At the r2SCAN level, ScZrRuIr in F4̄3m shows a density of states within about 0.4 eV of the Fermi level of 0.298 states/eV per atom.
According to PBEsol, a chromium-for-nickel substitution (site 1 of 2) in T′-La438 (substituted fraction x = 1/6) has a density of states within about 0.4 eV of the Fermi level of 0.324 states/eV per atom, a spin polarisation near the Fermi level of 11.09 % and a net spin moment of the cell of 5.796 μB.
At the TM level, TaMn₄Rh in F4̄3m (remark: doubtful: the average over energy may be far from the value at the Fermi level itself, and can even change the other way) shows a density of states within about 0.4 eV of the Fermi level of 1.309 states/eV per atom.
At the HSE06 level, a manganese-for-copper substitution in AuCu₃ in P6₃/mmc (substituted fraction x = 1/18) (remark: doubtful) shows a density of states within about 0.4 eV of the Fermi level of 0.267 states/eV per atom.
According to HSE06, Mg₈In in I4/mmm has a density of states within about 0.4 eV of the Fermi level of 0.342 states/eV per atom.
At the r2SCAN level, nickel shows a density of states within about 0.4 eV of the Fermi level of 1.214 states/eV per atom, a spin polarisation near the Fermi level of -76.42 % and a largest spin moment on one atom of 0.753 μB. In the lab, it shows an ordered moment of 0.6 μB (for Ni, reduced to saturation at 0 K).
According to PBEsol, BiPTe in Pnma has a density of states within about 0.4 eV of the Fermi level of 0.246 states/eV per atom.
At the PBEsol level, a neutral phosphorus monovacancy (site 1 of 3) in W₂P₃ in C2/m (30 atoms per supercell) shows a density of states within about 0.4 eV of the Fermi level of 0.416 states/eV per atom.
According to r²SCAN+rVV10, a neutral Si-on-Al antisite in YAlSi in P31m (54-atom cell) has a density of states within about 0.4 eV of the Fermi level of 0.381 states/eV per atom.
At the MS2 level, SrMg5In2 in Immm shows a density of states within about 0.4 eV of the Fermi level of 0.382 states/eV per atom.
At the HSE06 level, the neutral calcium self-interstitial in Ca₂SnBiO₆ in R3 (30 atoms per supercell) (remark: doubtful: the average over energy may be far from the value at the Fermi level itself, and can even change the other way) shows a density of states within about 0.4 eV of the Fermi level of 0.086 states/eV per atom.
At the HSE06 level, neutral antisite titanium on the tantalum sublattice in TiTaAlN in P6̄m2 (32 atoms per supercell) shows a density of states within about 0.4 eV of the Fermi level of 0.325 states/eV per atom.
According to HSE06, GdNi₂ in Fd3̄m has a density of states within about 0.4 eV of the Fermi level of 0.451 states/eV per atom, a spin polarisation near the Fermi level of 44.21 % and a largest spin moment on one atom of 7.438 μB.
At the r2SCAN level, Fe substituting for Co in LaCo2 in Fd-3m (1 in 16) (remark: doubtful) shows a density of states within about 0.4 eV of the Fermi level of 0.798 states/eV per atom, a spin polarisation near the Fermi level of -42.04 % and a net spin moment of the cell of 12.68 μB.
According to HISS, a manganese-for-chromium substitution in Ti₂Cr₂AlC₃ in P6₃/mmc (dopant: Mn, 25%) has a density of states within about 0.4 eV of the Fermi level of 0.171 states/eV per atom, a spin polarisation near the Fermi level of 6.25 %, a net spin moment of the cell of 10.24 μB and a largest spin moment on one atom of 3.075 μB.
According to r²SCAN+D3(BJ), Ba₂TiRuO₆ in Cmmm has a density of states within about 0.4 eV of the Fermi level of 0.180 states/eV per atom, a spin polarisation near the Fermi level of -78.83 % and a largest spin moment on one atom of 1.228 μB.